First-principles data

HSE06 run on B3C17 [R-3] finished: HSE06 bulk modulus = 368 GPa, HSE06 shear modulus G = 357 GPa, Young's modulus E from the HSE06 hybrid functional = 810 GPa
r2SCAN+D4 run on LaTa2W2O11Cl2 [I4/mmm] (remark: the magnetic order is undecided) finished: magnetic moment = 0.03 μ_B/atom
r2SCAN run on Na3Bi2O6 [P2/c, #13] finished: ΔEf = -1.38 eV/atom
HSE06+TS run on AsF5 [P6_3/mmc, #194], scheme: MBD, parts: molecules finished: crystal lattice energy calculated with HSE06+vdW(TS) = 33.2 kJ mol⁻¹
r2SCAN run on Zr3Nb3CN5 [P4mm, #99] finished: volume = 11.5 A^3/atom
r2SCAN run on W25Mo3GeAs [P4mm, #99] finished: shear modulus of elasticity = 157 GPa, Young's modulus = 399 GPa
r2SCAN run on NaBaScMoO6 [F-43m, #216], (3 1 1) face (remark: perhaps lowered by a distortion) finished: surface energy = 1.16 J m-2
the study of adsorption in HSE06+D4 (starting from r2SCAN's structures) run on gurimite (Ba3V2O8), (0001) face finished: HSE06-D4 adsorption energy of H2O = -0.84 eV
r2SCAN run on NiPt2InSb2 [P6_3/mmc, #194] finished: bulk modulus B = 134 GPa
DD-RSH-CAM with spin-orbit coupling run on LiGeB6 [Cmce, #64] finished: computed energy by which the lowest direct gap exceeds the band gap with the DD-RSH-CAM functional = 0.49 eV
r2SCAN run on ZnS2 [Pa-3] finished: shear modulus of elasticity = 41 GPa, Young's modulus = 105 GPa
r2SCAN run on CsTa2WTeSe3S2 [Cm] finished: bulk modulus B = 35 GPa
HSE06 run on Cu2CdSiS4 [I-42m, #121] finished: ΔEf = -0.66 eV/atom
r2SCAN+D4 run on TaWSe4 [P2/m] finished: density = 8.71 g/cm³, decomposition energy ΔEd (compound minus competing phases) = 162 meV atom⁻¹, N(EF) = 0.52 per eV per atom; vs experiment: W0.50Ta0.50Se2 (alloy, CdCl2 type, R-3m): density 8.999 g/cm³ (powder, X-ray density)
r2SCAN+U run on Al3VO6 [P-1, #2] finished: volume = 9.9 A^3/atom
PBE0 run on YOF [Pnma] finished: computed electronic band gap = 7.85 eV; vs experiment: YOF (R-3m): band gap 7.2 eV (powder)
HSE06 run on Hf3IrPtCuInSnSb [P3m1, #156] finished: computed electronic band gap = 0.92 eV
HSE06 run on LiY8Cu3P4O8 [P-3m1, #164] finished: computed electronic band gap = 1.23 eV
r2SCAN run on KAg2SbO4 [P4_122, #91] finished: volume = 14.8 A^3/atom
r2SCAN run on AcNi2Sb2 [P4/nmm, #129] finished: volume = 21.2 A^3/atom
HSE06 run on NaOH·H2O [P2_1/c, #14] finished: computed minimum direct energy gap = 6.27 eV
r2SCAN run on La3YTi2O10 [Pm, #6] finished: density = 5.30 g/cm³, decomposition energy ΔEd (compound minus competing phases) = 23 meV atom⁻¹, cohesive energy of the solid = 7.03 eV/atom
r2SCAN+U run on Cu2MoO6 [P42/mnm] finished: shear modulus of elasticity = 89 GPa, Young's modulus = 232 GPa
r2SCAN run on ordered Ge0.75Si0.25O2 [P2_1/c, #14], (0 1 0) face finished: surface energy = 1.20 J m-2
HSE06 run on CaBe8C3N2 [P-3m1] finished: computed minimum direct energy gap = 3.00 eV
r2SCAN run on Gd2GaHf3N3 [C2/m], (203) surface finished: surface energy = 1.81 J m-2
r2SCAN run on InSbO4 [I41md] finished: volume = 12.3 A^3/atom
r2SCAN run on Si3P2S3 [Fm-3m, #225] finished: shear modulus of elasticity = 12 GPa, Young's modulus = 30 GPa
r2SCAN run on NbMnSb [P4/nmm] finished: bulk modulus B = 95 GPa
r2SCAN run on Sc6B8NF [P3m1, #156] finished: magnetic moment = 0.00 μ_B/atom
r2SCAN run on Ba7Ir2O12 [R32, #155] finished: magnetic moment = 0.00 μ_B/atom
PBEsol run on HfZr2Ge [P4_2/n, #86], (1 2 0) face finished: surface energy = 1.89 J m-2